According to DFT-PBEsol, Gd2NiZn3 (space group Pmm2) has a V/N of 18.9 Å3/atom. At the r²SCAN+rVV10 level, ZrPbTe4 (space group Cmc21) (1.5 GPa) shows a V/N of 31.3 Å3/atom. According to MACE-MPA-0 (machine-learned potential), Lu2AlNbO7 (space group Cm) ((001) in-plane biaxial strain of +1.6%) has a V/N of 14.6 Å3/atom. According to Stillinger-Weber (force field), HgZn2Te3 (space group Cm) (ordered Imm2 structure) has a V/N of 30.1 Å3/atom. At the SevenNet-l3i5 (machine-learned potential) level, Y4Rh2Co2BC (space group I4/mmm) (uniaxial strain ∥ [001]: -0.5%) shows a V/N of 18.1 Å3/atom. At the r²SCAN+rVV10 level, TiSn3SSe7 (space group Pm) shows a V/N of 25.1 Å3/atom. Measurements on C8H6BrN (P-1) find a volume of 12.22 Å³/atom (296 K, diffraction). At the r²SCAN+D3(BJ) level, C8H6BrN (space group P-1) shows a V/N of 11.4 Å3/atom. In experiments on unstrained Ti3Ir (Pm-3n), the volume is 15.71 Å³/atom (diffraction). At the HSEsol level, A15 Ti3Ir (space group Pm-3n) (uniaxial strain ∥ [001]: +2%) shows a V/N of 15.1 Å3/atom.